Computed values

| formula | space group | case | theory | remark | result | expt. |
|---|---|---|---|---|---|---|
| ScPd4Au3(100) | I4/mmm | 6.1 Å thick | HISS | - | WF 4.6 eV | - |
| AgNCS | P21/m | - | SevenNet-l3i5+D3(BJ) (machine-learned potential) | - | average volume per atom 18 Å3/atom | AgNCS (C2/c): volume 17.71 Å³/atom (diffraction) |
| VWSi4 | P4/mmm | - | DFT-r2SCAN | - | enthalpy of formation -0.4 eV per atom | - |
| Ge6TeSeS4 | Cm | - | DFT-PBEsol | - | mass density 5.052 g/cm3; average nearest-neighbor distance 2.551 Å; lattice parameter a 6.948 Å; b-axis lattice constant 11.55 Å; lattice constant c 6.686 Å; interaxial angle β in the conventional cell 109.3 ° | - |
| NiTe(11-20) | R3m | 10.3 Å thick | PET-OMat-S (machine-learned potential) | - | surface formation energy 0.4 J/m^2 | - |
| Ti2IrSi2 | C2/m | (010) surface, 5.8 Å film | DFT-r2SCAN | - | surface formation energy 2.4 J/m^2 | - |
| chalcopyrite CdGeAs2 | - | - | DFT-r2SCAN | - | lattice parameter a 5.987 Å; lattice constant c 11.27 Å | a = 5.942 Å (chalcopyrite, X-ray diffraction) |
| Ba4Zn3 | R-3m | neutral vacant barium site (7-fold site), in the zinc-rich limit, using a cell of 28 atoms | DFT-HSE06 | doubtful: it includes the strain energy of another functional's geometry | defect formation energy 1.3 eV | - |
| NbAu(100) | Cmme | 7.2 Å thick | MS-PBEl | doubtful: it includes the strain energy of another functional's geometry | surface formation energy 1.9 J/m^2 | - |
| TbIr2B2 | Fddd | - | PBEsol+SOC | - | total magnetic moment per atom 1.1 μB per atom | - |
| delafossite CuGaO2 | R-3m | Zr substituting for Cu, 7.69% Zr | DFT-r2SCAN | - | lattice parameter a 2.971 Å; lattice constant c 17.38 Å; ⟨d⟩ from the doped site to its 2 NNs 2.051 Å; volume change per atom 1.694 % | - |
| TiPdIn | P63/mmc | - | r2SCAN+D3(BJ) | - | enthalpy of formation -0.5 eV per atom | - |